DFT results

Cu<sub>2</sub>BeSnTe<sub>4</sub> [Pmn2<sub>1</sub>] by r2SCAN+rVV10 -> volume per atom 27 Å³/atom
Zr<sub>3</sub>TaFe<sub>8</sub> [P3m1] by DFT-r2SCAN -> magnetic moment 1.3 μB per atom
bromellite (BeO), N at an interstitial site by r2SCAN, against HSE06's band edges -> donor CTL below the CB minimum 6.86 eV, acceptor ionisation energy (E<sub>A</sub> − E<sub>V</sub>) 4.67 eV, min(E<sub>T</sub> − E<sub>V</sub>, E<sub>C</sub> − E<sub>T</sub>) for the deepest defect level 4.67 eV
LiSc<sub>4</sub>O<sub>5</sub> [I4/m], (001) surface by DFT-r2SCAN -> E<sub>surf</sub> 1.2 J/m2
Cs2GeCl6 [Fm-3m] by r2SCANh -> computed energy band gap 3.5 eV
Sc<sub>4</sub>GaS<sub>2</sub> [Cmcm] by DFT-r2SCAN -> computed energy band gap 0.0 eV
NiGeO<sub>3</sub> [C2/c] by r2SCAN+U+rVV10 -> bulk modulus B<sub>0</sub> 155 GPa
Ti2CuAl3 [R-3m] by DFT-r2SCAN -> bulk modulus B<sub>0</sub> 127 GPa
Hf<sub>7</sub>Ti(CN<sub>2</sub>)<sub>16</sub> [C2] by r2SCANh -> computed E<sub>g</sub>^SOC 2.87 eV, density 3.63 g/cm3, energy relative to competing phases 46 meV atom⁻¹
CuInSnS<sub>4</sub> [Imma], (110) surface by r2SCAN+rVV10 -> E<sub>surf</sub> 0.6 J/m2
Sb<sub>4</sub>Se<sub>3</sub>S<sub>3</sub> [Pmc2<sub>1</sub>], substitutional Cr on the Sb site by the study of a defect in HSE06 (with r2SCAN+rVV10's lattice and size correction) -> HSE06 defect acceptor level above the VBM 0.92 eV, deepest defect transition level measured from the nearer of the VBM and CBM (HSE06) 0.59 eV
Cu<sub>2</sub>GeTeS<sub>2</sub> [Imm2], substitutional Ni on the Cu site by the study of a defect (r2SCAN, along one configuration coordinate) -> Huang-Rhys factor of the defect 9.3, RT width of the acceptor PL band 0.21 eV
G-phase Mg<sub>6</sub>Ni<sub>16</sub>Si<sub>7</sub> by DFT-r2SCAN -> bulk modulus B<sub>0</sub> 166 GPa
BiSc<sub>3</sub>(BO<sub>3</sub>)<sub>4</sub> [R32] by G0W0 with spin-orbit coupling -> computed energy band gap 5.2 eV
Ca<sub>3</sub>TlBi<sub>2</sub> [Immm] by a learned potential, at 300 K with vibrations, on a structure that the potential relaxed and DFT didn't -> MLIP atomic volume at 300 K with phonon contributions 31.49 Å³/atom
HfPd<sub>7</sub>P<sub>2</sub> [I4/mmm] by DFT-r2SCAN -> density 10.58 g/cm3, energy relative to competing phases 16 meV atom⁻¹, crystal binding energy relative to isolated atoms 4.85 eV per atom, DOS at the Fermi level 0.36 per eV per atom
Ba<sub>16</sub>Hf<sub>7</sub>RuO<sub>32</sub> [P4/mmm] by DFT-PBEsol (remark: the magnetic order is undecided) -> magnetic moment 0.0 μB per atom
MgAs<sub>2</sub> [I4<sub>1</sub>22] by DFT-HSE06 -> computed energy band gap 1.5 eV
Ag<sub>7</sub>SeS<sub>3</sub> [Cm] by DFT-r2SCAN -> formation energy per atom -0.1 eV per atom
TeSe [P1], interstitial Ni by r2SCAN+rVV10, against HSE06's band edges -> donor CTL below the CB minimum 0.77 eV, min(E<sub>T</sub> − E<sub>V</sub>, E<sub>C</sub> − E<sub>T</sub>) for the deepest defect level 0.25 eV
Hf<sub>3</sub>PN [Cmcm] by DFT-r2SCAN -> elastic shear modulus 120 GPa, Young's modulus 298 GPa
BaLaAuS<sub>3</sub> [Cmcm] by DFT-r2SCAN -> volume per atom 26 Å³/atom
Na<sub>2</sub>BrCl [R-3m] by TDDFT on the F centre (PBE0, in an embedded cluster) -> average TD-DFT excitation energy of the F-center absorption band 2.84 eV, photon energy hν of the lowest F-centre band component (TDDFT) 2.62 eV, energy splitting ΔE of the F center's optical absorption band in TDDFT 0.32 eV
B-Gd<sub>2</sub>O<sub>3</sub> by DFT-r2SCAN -> elastic shear modulus 62 GPa, Young's modulus 162 GPa [experiment: shear modulus 58 GPa (monoclinic, polycrystal, 293 K, zero porosity, read from graph), Young's modulus 157 GPa (powder, sonic resonance)]